Calculated properties

According to HSE06, rutile FeF2 (P42/mnm) has a computed lowest direct bandgap of 3.772 eV and a largest on-site spin moment of 3.451 Bohr magnetons. Experimentally, it has an ordered moment of 4 μB (for Fe, 23 K).
According to HSE06@PBE, Al1 O4 P1 (P21, No. 4) (under biaxial strain of +3% in the (010) plane, other dimensions fixed) has a computed lowest direct bandgap of 7.153 eV.
At the revTPSS level, Ca1 O6 Sn2 Sr1 (P4/mmm, No. 123) shows a computed lowest direct bandgap of 2.743 eV.
At the r²SCAN0 level, Ba2 O6 Sn1 Zr1 (Fm-3m, No. 225) shows a computed lowest direct bandgap of 7.266 eV. As measured, BaZr0.5Sn0.5O3 (alloy, Pm-3m) has a band gap of 4.2 eV (UV-vis diffuse reflectance at room temperature).
At the GLLB-SC level, ZnSnO3 (Pnma) (on the lattice of CdSnO3) shows a computed lowest direct bandgap of 2.815 eV. When unstrained ZnSnO3 (R-3) is measured, the optical gap is 3.7 eV (at an unstated temperature, by optical absorption).
According to PBE+D3(BJ), 2H-SnS2 (-1.6% equibiaxial strain in (0001)) has a computed lowest direct bandgap of 1.877 eV. In the lab, unstrained SnS2 (CdI2 type (C6), P-3m1) shows a smallest direct gap of 2.88 eV (direct transition, optical absorption).
According to RPBE+D4, zinc-blende GaP (F-43m, No. 216) has a computed lowest direct bandgap of 2.194 eV. Measurements on it find a smallest direct gap of 2.78 eV (zincblende, 300 K, at zone centre).
According to LDA, Al2AsSb (R3m) has a computed lowest direct bandgap of 0.505 eV.